Ba3Sn5 (Cmcm): theory against experiment

Volume
- lab: 34.51 Å³/atom (diffraction)
- calculated, PBEsol+D3: 33.07 Å³/atom
- calculated, r2SCAN meta-GGA: 35.59 Å³/atom
- calculated, PET-MAD-S 1.6 (machine-learned potential): 35.54 Å³/atom
- calculated, SG4: 33.38 Å³/atom
- calculated, DFT (PBEsol): 33.58 Å³/atom